Relaxed structures from a DFT study of Ba on Ca's site in CaF2 (Fm-3m)

They can include metastable forms and reference structures, such as a clean host or a free molecule. Learned potentials proposed many of the starting structures, and made any amorphous part.

A periodic cell (1 Ba, 19 Ca and 40 F atoms, charge -4, net moment 4 μB), relaxed in DD-RSH-CAM:
60
Lattice="-2.7192 5.4383 8.1575 8.1575 5.4383 2.7192 -8.1575 5.4383 -2.7192" pbc="T T T"
Ba -8.141 5.45 -2.693
F -5.803 7.69 -0.344
Ca -2.794 2.757 -0.03
Ca -5.518 5.445 0
Ca -2.795 8.135 -0.029
F -1.42 4.132 1.264
F 1.294 4.224 1.324
F 1.292 6.667 1.322
F -1.42 6.762 1.264
F -4.056 4.113 1.385
F 4.052 4.142 1.39
F 4.052 6.749 1.391
F -4.056 6.777 1.383
F -4.208 9.555 1.374
F -1.688 9.399 1.466
F -6.881 6.785 1.641
F 2.356 8.64 2.378
Ca 0.101 2.639 2.622
Ca 0.102 8.253 2.619
Ca -2.695 5.446 2.661
Ca 2.646 5.446 2.691
Ca -5.476 8.151 2.652
Ca -2.737 10.884 2.741
F -9.398 9.419 3.757
F -1.397 4.076 3.931
F -1.396 6.817 3.93
F -4.102 6.79 4.01
F -6.724 9.523 3.976
F -4.076 9.508 4.034
F -4.075 12.261 4.034
F 1.287 4.108 4.061
F 1.286 6.782 4.059
F 3.949 6.774 4.093
F -1.427 9.529 4.135
F -1.426 12.238 4.137
F 6.468 6.936 4.189
F 1.272 9.545 4.361
Ca -5.434 10.885 5.349
Ca 0.027 5.445 5.386
Ca -2.72 8.179 5.413
Ca 2.68 8.179 5.37
Ca -2.72 13.588 5.411
Ca -0.065 10.885 5.498
F -1.238 6.911 6.477
F -4.255 6.921 6.606
F 1.437 6.803 6.692
F -6.535 9.511 6.676
F 4.055 9.539 6.731
F -4.001 9.568 6.703
F -4 12.201 6.704
F -6.535 12.259 6.677
F -1.356 9.546 6.795
F -1.356 12.223 6.795
F 1.332 9.501 6.913
F 1.331 12.266 6.914
Ca -2.738 10.885 8.12
Ca 2.639 10.884 8.127
Ca -0.083 8.076 8.295
Ca -0.084 13.692 8.298
F 3.903 9.407 9.326

A periodic cell (1 Ba, 19 Ca and 40 F atoms, charge -4, net moment 2 μB), relaxed in DD-RSH-CAM with forces of up to 0.18 eV/Å left:
60
Lattice="-2.7192 5.4383 8.1575 8.1575 5.4383 2.7192 -8.1575 5.4383 -2.7192" pbc="T T T"
F -5.744 7.745 -0.291
Ca -2.821 2.764 -0.028
Ca -5.499 5.446 0.022
Ca -2.821 8.129 -0.028
F -1.423 4.131 1.255
F 1.291 4.223 1.328
F 1.292 6.668 1.327
F -1.422 6.762 1.256
F -4.046 4.118 1.399
F 4.051 4.153 1.386
F 4.051 6.739 1.386
F -4.045 6.774 1.399
F -4.201 9.56 1.382
F -1.686 9.402 1.453
F -6.888 6.779 1.635
F 2.413 8.585 2.429
Ca 0.133 2.618 2.615
Ca -5.479 8.151 2.647
Ca 0.133 8.274 2.614
Ca -2.687 5.446 2.665
Ca 2.651 5.446 2.695
Ba 8.085 5.442 2.701
Ca -2.735 10.884 2.735
F -9.421 9.447 3.764
F -1.383 4.071 3.93
F -1.383 6.82 3.93
F -4.095 6.791 4.01
F -6.737 9.527 3.984
F -4.081 9.509 4.026
F -4.081 12.26 4.026
F 1.291 4.112 4.069
F 1.29 6.779 4.068
F 3.956 6.769 4.101
F -1.428 9.536 4.132
F -1.428 12.232 4.132
F 6.472 6.93 4.173
F 1.268 9.55 4.354
Ca -5.425 10.884 5.345
Ca 0.022 5.446 5.373
Ca -2.721 8.187 5.405
Ca 2.678 8.179 5.365
Ca -2.722 13.583 5.405
Ca -0.068 10.884 5.5
F -1.264 6.883 6.484
F -4.279 6.953 6.59
F 1.421 6.802 6.702
F -6.548 9.532 6.673
F 4.063 9.539 6.73
F -4.001 9.575 6.693
F -6.547 12.239 6.672
F -4.001 12.193 6.694
F -1.349 9.538 6.796
F -1.35 12.23 6.796
F 1.336 9.502 6.903
F 1.335 12.265 6.903
Ca -2.744 10.884 8.115
Ca 2.638 10.884 8.116
Ca -0.077 8.087 8.319
Ca -0.077 13.682 8.319
F 3.879 9.377 9.31

A periodic cell (1 Ba, 19 Ca and 40 F atoms, charge -3, net moment 3 μB), relaxed in DD-RSH-CAM with forces of up to 0.12 eV/Å left:
60
Lattice="-2.7192 5.4383 8.1575 8.1575 5.4383 2.7192 -8.1575 5.4383 -2.7192" pbc="T T T"
F -6.659 7.081 -1.204
Ca -5.535 5.334 -0.064
Ca -2.791 2.742 -0.022
Ca -2.74 8.126 -0.009
Ba 0.076 10.805 0.078
F -1.359 4.103 1.278
F 1.323 4.108 1.336
F -1.437 6.735 1.317
F -4.13 6.816 1.335
F -4.001 4.124 1.387
F 4.018 4.085 1.417
F 1.292 6.597 1.362
F -4.229 9.553 1.376
F -6.84 6.905 1.456
F -1.703 9.382 1.496
F 2.403 8.518 2.413
Ca 0.116 8.24 2.643
Ca -0.022 2.739 2.726
Ca -2.719 5.475 2.684
Ca 2.678 5.489 2.717
Ca -5.462 8.178 2.698
Ca -2.706 10.896 2.749
F -9.393 9.407 3.74
F -1.405 4.12 3.94
F 1.288 4.127 4.04
F -4.083 6.825 4.026
F -1.373 6.828 4.016
F -6.707 9.563 3.973
F 1.324 6.793 4.134
F 4.052 6.788 4.092
F -4.064 9.543 4.06
F -4.075 12.267 4.051
F -1.417 12.294 4.13
F 6.633 6.956 4.167
F -1.399 9.557 4.176
F 1.39 9.625 4.382
Ca 0.017 5.481 5.439
Ca -2.707 8.201 5.405
Ca 2.737 8.195 5.37
Ca -5.473 10.904 5.39
Ca -0.013 10.937 5.44
Ca -2.748 13.598 5.455
F -1.264 6.967 6.646
F -4.177 6.924 6.672
F -6.513 9.511 6.71
F -3.965 9.558 6.742
F -4.094 12.202 6.728
F 1.431 6.876 6.764
F -1.311 9.557 6.821
F 4.068 9.553 6.754
F -1.354 12.202 6.775
F -6.717 12.271 6.786
F 1.358 12.281 6.829
F 1.374 9.547 6.916
Ca -2.726 10.911 8.128
Ca 2.684 10.918 8.13
Ca 0.029 8.166 8.178
Ca -0.073 13.686 8.289
F 3.897 9.441 9.36
F 1.367 12.166 9.507

A periodic cell (1 Ba, 19 Ca and 40 F atoms, charge -3, net moment 1 μB), relaxed in DD-RSH-CAM:
60
Lattice="-2.7192 5.4383 8.1575 8.1575 5.4383 2.7192 -8.1575 5.4383 -2.7192" pbc="T T T"
Ba -8.104 5.425 -2.655
F -6.666 7.089 -1.22
Ca -5.539 5.293 -0.085
Ca -2.836 2.743 -0.008
Ca -2.774 8.126 -0.006
F -1.358 4.108 1.269
F 1.33 4.119 1.342
F -4.131 6.812 1.336
F -1.426 6.758 1.302
F -3.991 4.137 1.417
F 4.025 4.081 1.409
F 1.291 6.624 1.354
F -1.695 9.406 1.447
F -4.233 9.537 1.358
F -6.841 6.89 1.453
F 2.549 8.4 2.551
Ca -0.016 2.741 2.728
Ca -2.704 5.489 2.674
Ca 2.67 5.501 2.714
Ca -5.469 8.171 2.693
Ca 0.162 8.249 2.682
Ca -2.699 10.885 2.746
F -9.455 9.433 3.744
F -1.405 4.119 3.935
F 1.286 4.116 4.046
F -4.079 6.819 4.019
F -1.377 6.828 4.021
F -4.071 9.539 4.044
F -6.718 9.554 3.982
F -4.075 12.258 4.048
F 1.319 6.762 4.149
F 4.069 6.75 4.115
F -1.414 12.29 4.126
F 6.625 6.974 4.167
F -1.4 9.555 4.16
F 1.35 9.588 4.375
Ca 2.738 8.184 5.346
Ca 0.014 5.468 5.449
Ca -2.715 8.216 5.393
Ca -5.466 10.911 5.389
Ca -0.021 10.943 5.449
Ca -2.753 13.596 5.419
F -4.211 6.97 6.643
F -1.269 6.982 6.637
F -6.517 9.522 6.717
F -3.963 9.588 6.726
F -4.087 12.234 6.737
F 1.435 6.881 6.762
F 4.068 9.546 6.761
F -1.317 9.568 6.82
F -1.368 12.23 6.786
F -6.724 12.265 6.782
F 1.361 12.274 6.824
F 1.369 9.554 6.906
Ca -2.727 10.907 8.129
Ca 2.687 10.907 8.12
Ca 0.037 8.172 8.171
Ca -0.055 13.67 8.33
F 3.919 9.445 9.38
F 1.38 12.137 9.502

A periodic cell (20 Ca and 40 F atoms), relaxed in DD-RSH-CAM:
60
Lattice="-2.7192 5.4383 8.1575 8.1575 5.4383 2.7192 -8.1575 5.4383 -2.7192" pbc="T T T"
Ca -8.114 5.438 -2.667
F -4.034 4.08 -1.309
F -6.753 6.798 -1.311
F -4.034 6.797 -1.309
Ca -2.678 2.715 0.05
Ca -5.395 5.438 0.056
Ca 0.049 5.439 0.052
Ca -2.678 8.162 0.05
F -4.034 4.078 1.409
F -1.317 4.077 1.409
F 1.401 4.078 1.407
F 4.121 4.08 1.411
F -6.753 6.799 1.41
F -4.034 6.799 1.409
F -1.317 6.8 1.409
F 1.401 6.799 1.407
F 4.121 6.796 1.41
F -4.032 9.52 1.415
F -1.316 9.512 1.411
F 1.405 9.517 1.408
Ca 0.049 2.717 2.774
Ca -2.674 5.438 2.768
Ca 2.764 5.438 2.769
Ca -5.394 8.159 2.769
Ca 0.049 8.16 2.773
Ca -2.671 10.877 2.769
F -1.314 4.078 4.127
F 1.407 4.079 4.127
F -4.032 6.797 4.127
F -1.314 6.799 4.127
F 1.407 6.798 4.127
F 4.126 6.795 4.134
F 6.842 6.803 4.13
F -9.472 9.515 4.127
F -6.755 9.517 4.128
F -4.035 9.518 4.132
F -1.317 9.518 4.127
F 1.404 9.516 4.129
F -4.035 12.235 4.132
F -1.317 12.236 4.127
Ca 0.043 5.438 5.487
Ca -2.672 8.156 5.487
Ca 2.763 8.156 5.488
Ca -5.397 10.877 5.49
Ca 0.05 10.877 5.484
Ca -2.672 13.597 5.487
F -4.035 6.801 6.845
F -1.315 6.8 6.847
F 1.402 6.798 6.847
F -1.313 9.518 6.845
F 1.406 9.517 6.849
F 4.126 9.518 6.846
F -1.313 12.235 6.845
F 1.406 12.237 6.85
F -4.032 9.518 6.85
F -4.032 12.236 6.85
Ca 0.047 8.158 8.209
Ca 2.763 10.877 8.208
Ca 0.046 13.596 8.209
F 4.122 9.514 9.564

A periodic cell (1 Ba, 19 Ca and 40 F atoms, charge -4, net moment 2 μB), relaxed in HSE06 with forces of up to 0.20 eV/Å left:
60
Lattice="-2.7192 5.4383 8.1575 8.1575 5.4383 2.7192 -8.1575 5.4383 -2.7192" pbc="T T T"
F -5.714 7.779 -0.267
Ca -2.838 2.761 -0.027
Ca -5.502 5.446 -0.003
Ca -2.838 8.131 -0.027
F -1.416 4.12 1.256
F 1.282 4.216 1.315
F 1.282 6.676 1.315
F -1.415 6.772 1.256
F -4.043 4.123 1.412
F 4.055 4.156 1.369
F 4.055 6.738 1.368
F -4.042 6.769 1.411
F -1.657 9.4 1.446
F -4.187 9.564 1.373
F -6.9 6.769 1.614
F 2.443 8.551 2.452
Ca 0.14 2.604 2.609
Ca -5.486 8.149 2.634
Ca 0.139 8.289 2.606
Ca -2.674 5.446 2.675
Ca 2.644 5.446 2.688
Ba 8.102 5.438 2.723
Ca -2.729 10.884 2.729
F -9.427 9.446 3.807
F -1.381 4.067 3.944
F -1.38 6.826 3.944
F -4.093 6.794 4.019
F -6.752 9.524 3.994
F -4.083 9.505 4.017
F -4.083 12.265 4.017
F 1.286 4.115 4.073
F 1.285 6.777 4.071
F 3.97 6.766 4.092
F -1.422 9.537 4.126
F -1.423 12.231 4.126
F 6.501 6.93 4.165
F 1.257 9.56 4.332
Ca -5.421 10.884 5.333
Ca 0.006 5.445 5.374
Ca -2.72 8.18 5.398
Ca 2.671 8.18 5.353
Ca -2.72 13.59 5.399
Ca -0.071 10.884 5.51
F -1.271 6.883 6.527
F -4.27 6.948 6.606
F 1.405 6.805 6.712
F 4.064 9.536 6.739
F -6.564 9.555 6.678
F -4.011 9.567 6.692
F -6.564 12.214 6.677
F -4.011 12.202 6.692
F -1.357 9.528 6.802
F -1.358 12.239 6.802
F 1.335 9.499 6.884
F 1.334 12.269 6.885
Ca -2.756 10.884 8.111
Ca 2.643 10.884 8.103
Ca -0.081 8.076 8.317
Ca -0.083 13.695 8.316
F 3.887 9.382 9.326

A periodic cell (1 Ba, 19 Ca and 40 F atoms, charge -3, net moment 1 μB), relaxed in HSE06 with forces of up to 0.14 eV/Å left:
60
Lattice="-2.7192 5.4383 8.1575 8.1575 5.4383 2.7192 -8.1575 5.4383 -2.7192" pbc="T T T"
F -6.671 7.073 -1.229
Ca -5.542 5.292 -0.096
Ca -2.837 2.741 -0.012
Ca -2.78 8.127 -0.005
Ba 0.053 10.853 0.065
F -1.357 4.107 1.273
F 1.33 4.12 1.342
F 1.28 6.643 1.337
F -4.127 6.818 1.339
F -1.415 6.77 1.304
F -3.988 4.142 1.423
F 4.025 4.082 1.404
F -6.837 6.876 1.435
F -4.215 9.537 1.352
F -1.658 9.397 1.454
F 2.563 8.384 2.563
Ca -0.018 2.741 2.727
Ca -2.7 5.495 2.676
Ca 2.667 5.51 2.709
Ca -5.471 8.17 2.689
Ca 0.156 8.262 2.678
Ca -2.697 10.884 2.746
F -9.448 9.422 3.784
F -1.403 4.12 3.956
F 1.293 4.109 4.048
F -4.081 6.82 4.022
F -1.382 6.829 4.029
F -4.075 9.536 4.04
F -6.733 9.551 3.994
F -4.075 12.263 4.046
F 4.076 6.744 4.115
F 1.314 6.756 4.149
F -1.408 12.291 4.126
F 6.638 6.965 4.165
F -1.395 9.556 4.153
F 1.33 9.588 4.355
Ca 2.737 8.188 5.338
Ca 0.006 5.465 5.449
Ca -2.715 8.211 5.396
Ca -5.461 10.916 5.383
Ca -2.757 13.599 5.419
Ca -0.022 10.947 5.456
F -4.205 6.968 6.652
F -1.271 6.971 6.652
F -6.533 9.536 6.713
F -3.975 9.587 6.724
F -4.091 12.239 6.743
F 1.428 6.879 6.76
F 4.071 9.549 6.766
F -1.319 9.564 6.819
F -1.375 12.24 6.792
F -6.736 12.259 6.78
F 1.361 12.275 6.814
F 1.374 9.553 6.891
Ca -2.734 10.904 8.124
Ca 2.693 10.907 8.123
Ca 0.039 8.173 8.167
Ca -0.063 13.688 8.32
F 3.928 9.445 9.396
F 1.38 12.137 9.493
